Simulation summary

Compound, Symmetry, Case, Functional, Remark, Result, measured
In3P2Sb(100) surface, "Imm2, no. 44", 8.7 Å thin film, r2SCAN+rVV10, -, electron affinity χ 3.90 eV, -
potassium metatantalate, "P4/mmm, no. 123", "neutral point defect Va_Ta, -1% biaxial strain in the (001) plane, 30-atom supercell", DFT-PBE, -, total magnetic moment per cell 5 μB; largest local spin magnetic moment μ_spin 0.641 μB, -
Li2AuGa, F-43m, "(110) surface, 8.7 Å film", r2SCAN+D3(BJ), -, N(E) within ~0.2 eV of E_F 0.265 states/eV per atom, -
tin difluoride(001) surface, "P41212, no. 92", 10.6 Å thin film, PET-MAD-S 1.6 (machine-learned potential), -, surface energy σ 0.18 J/m2, -
Hf3ZrS2Se4Te2, -, sheet, rev-vdW-DF2, -, mixing enthalpy ΔH_mix with respect to Hf2SSe2Te and Zr2SSe2Te in the same 2D structure -0.093 meV per atom, -
TiSnSiO6, "P1, no. 1", -, DFT-PBEsol, doubtful: it includes the strain energy of another functional's geometry, ΔH_mix relative to SnSi2O6 (C2) and SnTi2O6 (C2) -0.108 meV per atom, -
In4PN3, "P-43m, no. 215", "point defect Te_P, 1 in every 4 substituted", DFT-PBE, doubtful, energy of substitution 0.70 eV, -
NiPdSi2(010) surface, "Pmc21, no. 26", 11.9 Å thin film, DFT-PBE, -, work function 4.29 eV, -
BN, Fmm2, "neutral H interstitial, 24-atom cell", rev-vdW-DF2, "doubtful: the moment doesn't fit the electron count, so bands are partly filled on this k-mesh", total magnetic moment per cell 0.594 μB; largest local spin magnetic moment μ_spin 0.046 μB, -
W3V2TiN6, "Imm2, no. 44", -, MACE-MPA-0 (machine-learned potential), -, formation energy from the elements -0.72 eV/atom, -
ordered Ta2Se0.5S0.5, -, "point defect Cl_S in a sheet, 1 in every 4 substituted", DFT-PBE, -, energy of substitution 0.68 eV, -
rutile zinc(II) fluoride, "P42/mnm, no. 136", "point defect Cu_Zn, 1 in every 8 substituted", DFT (r2SCAN), -, total magnetic moment per cell 1 μB; largest local spin magnetic moment μ_spin 0.789 μB, -
Si3GeSn2, "I-4m2, no. 119", -, GLLB-SC, -, reciprocal of the direction-averaged inverse hole effective mass 0.118 m_0, -
Cd3HgTe4, Cm, "(010) surface, 11.5 Å film", DFT-PBEsol, -, electron affinity χ 4.07 eV, -
GeSi3C, "Cm, no. 8", -, DFT (r2SCAN), doubtful: it includes the strain energy of another functional's geometry, formation energy from the elements 0.24 eV/atom, -
TaVC2, "P4/mmm, no. 123", -, DFT (r2SCAN), -, N(E) within ~0.4 eV of E_F 0.488 states/eV per atom, -
Sb2SeTe2, R3m, "sheet, 3 layers", r2SCAN+D4, -, calculated VBM–CBM gap 0.19 eV, "bulk Sb2SeTe2 (alloy, R-3m): band gap 0.38 eV (4.2 K, infrared transmission)"
CoCuRh4O8, F-43m, -, DFT (LDA), doubtful: it includes the strain energy of another functional's geometry, ΔH_mix relative to CuRh2O4 (Fd-3m) and CoRh2O4 (Fd-3m) -8.278 meV per atom, -
AlIn2P2As, "P3m1, no. 156", "point defect Ge_Al, 1 in every 4 substituted", PW91, "doubtful: the moment doesn't fit the electron count, so bands are partly filled on this k-mesh", total magnetic moment per cell 0.566 μB; largest local spin magnetic moment μ_spin 0.125 μB, -
Mo3TaN4(10-10) surface, "P-3m1, no. 164", 9.9 Å thin film, DFT (r2SCAN), -, N(E) within ~0.2 eV of E_F 0.470 states/eV per atom, -
ordered Sn1.5Ge0.5SiN4, "Pm, no. 6", "point defect C_N (site 2 of 8), 6.25% C-doped", PBE+D3(BJ), -, total magnetic moment per cell 1 μB; largest local spin magnetic moment μ_spin 0.368 μB, -
Al2CuNi(110) surface, "P4/mmm, no. 123", 4.1 Å thin film, DFT (LDA), -, N(E) within ~0.2 eV of E_F 0.347 states/eV per atom, -
Sb2Se3, Pnma, "sheet, 1 layer", hybrid DFT (HSE06), -, calculated VBM–CBM gap 1.32 eV, bulk Sb2Se3 (Pnma): band gap 1.2 eV (300 K)
AlTh2, -, "(101) slab, ~11 Å thick, outermost Th replaced by La", optB86b-vdW, -, work function 3.08 eV, -
PbSbS2Br(100) surface, "C2/m, no. 12", 13.7 Å thin film, MACE-MPA-0+D3(BJ) (machine-learned potential), -, surface energy σ 0.38 J/m2, -
TiRuIr2O8, Pmmm, "neutral Ru-on-Ir antisite (site 1 of 2), 24-atom cell, from the pure elements", DFT-PBE, -, ΔE_f -0.78 eV, -
ordered Sr0.375Ca0.625, "I4/mmm, no. 139", -, MACE-MPA-0 (machine-learned potential), -, formation energy from the elements 0.02 eV/atom, -
TiS, P-6m2, "(11-20) surface, 6.5 Å film", r2SCAN+rVV10, -, electron affinity χ 3.75 eV, -
Hf2TiSe3Te3, Cm, "sheet, 2 layers", vdW-DF-C09, -, calculated VBM–CBM gap 0.00 eV, -
MgZn3O4, Cm, "(010) surface, 8.2 Å film", DFT-PBE, -, surface energy σ 1.00 J/m2, -
schafarzikite-type zinc antimonite, -, "point defect Cd_Zn, 1 in every 4 substituted", r2SCAN+rVV10, -, energy of substitution 0.95 eV, -
ordered Sn0.5Ge0.5PbSe2, "P4/mmm, no. 123", -, DFT-PBEsol, -, "highest Γ-point phonon frequency of the simulation cell 119.5 cm-1; Hill shear modulus 33.27 GPa; Hill-averaged Young's modulus 83.32 GPa; VRH Poisson's ratio 0.252; longitudinal sound velocity v_l (polycrystalline) 3.723 km s⁻¹; speed of sound (shear waves, polycrystal) 2.143 km s⁻¹", -